First-principles data

Crystal, Symmetry, System, observed, Theory, Remark, Top optical phonon [cm-1]
La2PdTi3O10, I-4m2, -, -, SevenNet-0 (machine-learned potential), without LO-TO splitting, 656
cubic KAlHf2O6, #225, -, -, PBE, without LO-TO splitting, 849
anatase-type ZrO2, #141, +1% (001) biaxial strain, "unstrained ZrO2 (monoclinic, P21/c): highest zone-centre phonon 753 cm⁻¹ (powder, Raman spectroscopy)", PBEsol, without LO-TO splitting, 592
rhombohedral AuO2, #166, -, -, rev-vdW-DF2, without LO-TO splitting, 455
4H-ZnSe, P63mc, -, "ZnSe (zinc blende, F-43m): highest zone-centre phonon 205 cm⁻¹ (powder, 300 K, Raman scattering)", SevenNet-l3i5 (machine-learned potential), without LO-TO splitting, 214
monoclinic In6PAs5, #6, -, -, MACE-MPA-0 (machine-learned potential), without LO-TO splitting, 295
monoclinic Cr2VAs2I2, #12, -, -, MACE-MPA-0 (machine-learned potential), without LO-TO splitting, 220
LiCH3O3, Pna21, -1.5% biaxial strain in the (001) plane, -, PBE+D3(BJ), without LO-TO splitting, 3396